Simulation summary

With PBEsol+DMFT, we obtain for a neutral Zr-site vacancy (VZr) (site 2 of 3) in trigonal Zr3CrAl2C2 (P3m1) (simulation box of 32 atoms) a largest lasting moment of a d shell in the paramagnet of 1.905 μB and a largest instantaneous moment of a d shell of 2.582 μB.

Calculations on Ag3In (P63/mmc) with r²SCAN+D3(BJ)+SOC yield a volume of 17.9 Å³ per atom. In experiments on Ag3In (Pm-3m), the volume is 17.79 Å³/atom (diffraction).